BaTeO3 (R3m) by HSE06 hybrid DFT -> calculated band gap 2.90 eV; vs experimental value: BaTeO3 (P21/m): band gap = 3.7 eV (powder, diffuse reflectance)
LiBeGe2P (P3m1) by HSE06 hybrid DFT -> calculated band gap 0.78 eV